When SrMgSF<sub>2</sub> (space group No. 99) is calculated with MS2, the average volume per atom is 18 Å³/atom.
We ran optB88-vdW on AuPd<sub>2</sub>Al<sub>4</sub> (space group No. 65) and found that its density of states within about 0.2 eV of the Fermi energy is 0.293 states/eV per atom.
We ran GFN1-xTB (tight binding) on zincblende SnGe and found that its enthalpy of mixing ΔH<sub>mix</sub> with respect to pure Fd-3m germanium and Fd-3m tin is -189.4 meV atom⁻¹.
When Ba<sub>2</sub>BeAs<sub>2</sub> (space group No. 36) is calculated with PBEsol, the average volume per atom is 29 Å³/atom.
When CsCl-type IrGa is calculated with PET-OMAD-S (machine-learned potential), the modulus of rigidity (Hill average) is 72.19 GPa, the Young's modulus (Voigt–Reuss–Hill average) is 195.2 GPa, the elastic stiffness coefficient c<sub>11</sub> is 290.4 GPa, the elastic stiffness coefficient c<sub>12</sub> is 184.8 GPa, the elastic stiffness coefficient c<sub>44</sub> is 89.05 GPa and the ν<sub>VRH</sub> is 0.352.
We ran SevenNet-l3i5 (machine-learned potential) on SrAuSn (space group No. 129) and found that its modulus of rigidity (Hill average) is 11.21 GPa, its Young's modulus (Voigt–Reuss–Hill average) is 30.43 GPa, its elastic stiffness coefficient c<sub>11</sub> is 54.70 GPa, its elastic stiffness coefficient c<sub>12</sub> is 15.88 GPa, its elastic stiffness coefficient c<sub>13</sub> is 30.95 GPa and its elastic stiffness coefficient c<sub>33</sub> is 60.23 GPa.
When Mg<sub>2</sub>V<sub>2</sub>IBr<sub>7</sub> (space group No. 8) is calculated with PBEsol+DMFT (remark: not the ground state), the largest long-lived d-shell local moment in the paramagnetic state is 2.994 μ_B and the largest instantaneous d-shell moment m<sub>inst</sub> is 3.078 μ_B.
When GaAlPAs (space group R3m) is calculated with PET-OMAD-S (machine-learned potential), the average volume per atom is 22 Å³/atom.
Experimentally, TiO2 (Pnma) at ambient pressure has a volume of 11.43 Å³/atom (diffraction). When ramsdellite titanium(IV) oxide (at p = 20 GPa) is calculated with PBEsol, the average volume per atom is 9 Å³/atom.
We ran PBEsol on MgZnTe<sub>2</sub> (space group No. 122) ((110)-plane biaxial strain: +1%, cell clamped out of plane) and found that its strain energy per atom is 1.810 meV atom⁻¹ and its mean in-plane normal stress in the tension-positive convention is 0.930 GPa.
When Fr<sub>3</sub>Cs<sub>3</sub>H<sub>2</sub>Br<sub>4</sub> (space group No. 12) is calculated with PET-MAD-S 1.6 (machine-learned potential), the minimum optical phonon frequency ω<sub>min</sub> at the Γ point (imaginary modes negative) is 17.74 1/cm.
Experimentally, ReSi (P213) has a density of 13.077 g/cm³ (X-ray) and a = 4.774 Å (FeSi type). We ran r2SCAN on ReSi (space group P213) and found that its ρ is 13.12 g/cc, its average nearest-neighbor distance ⟨d<sub>NN</sub>⟩ is 2.393 Å, its lattice parameter a is 4.769 Å and its mean distance between the rhenium site and the 13 closest atoms is 2.728 Å.
We ran PBEsol on VTi<sub>2</sub>SiC<sub>4</sub> (space group No. 156) and found that its ΔH<sub>f</sub> is 0.0 eV atom⁻¹.
We ran MACE-MPA-0 (machine-learned potential) on In<sub>3</sub>SnPb<sub>2</sub>Sb<sub>3</sub> (space group No. 146) and found that its ΔH<sub>f</sub> is 0.0 eV atom⁻¹.
We ran TASK on Sc<sub>2</sub>S<sub>2</sub>Te (space group No. 71) (+4.5% (100) biaxial strain) and found that its computed smallest direct gap is 1.797 eV.
We ran r2SCAN on Ir<sub>2</sub>Si<sub>3</sub>Ge (space group No. 6) and found that its ρ is 9.391 g/cc, its average nearest-neighbor distance ⟨d<sub>NN</sub>⟩ is 2.407 Å, its lattice parameter a is 5.743 Å, its cell parameter along the b axis is 2.843 Å, its lattice constant c is 5.863 Å and its lattice angle β of the conventional cell is 91.04 deg.
When Rb<sub>2</sub>MgCdF<sub>6</sub> (space group No. 225) is calculated with r2SCAN, the ΔH<sub>f</sub> is -3.1 eV atom⁻¹.
When layered lithium niobite is calculated with HSE06, the computed smallest direct gap is 2.450 eV.
We ran PBEsol on TiSnS<sub>4</sub> (space group No. 17) and found that its average volume per atom is 26 Å³/atom.
We ran PET-OMat-S (machine-learned potential) on SrPtCuZn (space group No. 160) ([1-100] axis strained uniaxially by +2.4%) and found that its strain energy per atom is 3.302 meV atom⁻¹ and its uniaxial stress (tension positive) is 1.943 GPa.
We ran HSE06 on BaHOBr (space group P63mc) and found that its average volume per atom is 24 Å³/atom.
Experiment gives CdSiP2 (I-42d) a density of 3.97 g/cm³ (chalcopyrite, pycnometric) and a = 5.678, c = 10.423 Å (tetragonal). We ran r2SCAN on cadmium silicon diphosphide chalcopyrite and found that its ρ is 3.958 g/cc, its average nearest-neighbor distance ⟨d<sub>NN</sub>⟩ is 2.332 Å, its lattice parameter a is 5.695 Å, its lattice constant c is 10.47 Å and its mean nearest-neighbour (NN) distance of silicon for a coordination number of 4 is 2.253 Å.
When Na<sub>2</sub>H<sub>2</sub>ClF<sub>3</sub> (space group No. 6) (+3% (001) biaxial strain) is calculated with r2SCAN, the strain energy per atom is 3.132 meV atom⁻¹ and the mean in-plane normal stress in the tension-positive convention is 1.153 GPa.
When Al<sub>6</sub>ZrSn (space group No. 38) is calculated with r2SCAN, the ρ is 4.290 g/cc, the average nearest-neighbor distance ⟨d<sub>NN</sub>⟩ is 2.805 Å, the lattice parameter a is 4.975 Å, the cell parameter along the b axis is 5.836 Å, the lattice constant c is 9.913 Å and the mean distance between the aluminum site and the 12 closest atoms is 2.943 Å.